First-principles data

compound; space group; experiment; theory; r2SCAN band gap without spin-orbit coupling [eV]
β-Li3AsO4; -; -; DFT (r2SCAN); 5.24
rhombohedral Ac3BiSn4O14; R-3m; -; DFT (r2SCAN); 3.38
Ba2YBiO6; C2/m; -; DFT (r2SCAN); 2.69
orthorhombic ordered Ga1.5Al0.5Br3; Cmc2_1; -; DFT (r2SCAN); 3.10
orthorhombic Na2CuH3; Cmce; -; DFT (r2SCAN); 2.89
tetragonal Cs2RbGa9; I-4m2; -; DFT (r2SCAN); 0.36
CsKI2; R-3m; -; DFT (r2SCAN); 4.54
SrSn(PO4)2; C2/c; SrSn(PO4)2 (phase not stated): optical gap = 3.76 eV (UV absorption edge, UV-Vis absorption); DFT (r2SCAN); 4.68
orthorhombic SrYCoO4; Cmcm; -; DFT (r2SCAN); 0.41
orthorhombic NaGe3P3; Pmc2_1; band gap = 2.06 eV (powder, diffuse reflectance); DFT (r2SCAN); 1.39
orthorhombic Cs2Zn3S4; Ibam; -; DFT (r2SCAN); 3.55
tetragonal Rb2NaHfOF5; I4mm; -; DFT (r2SCAN); 5.68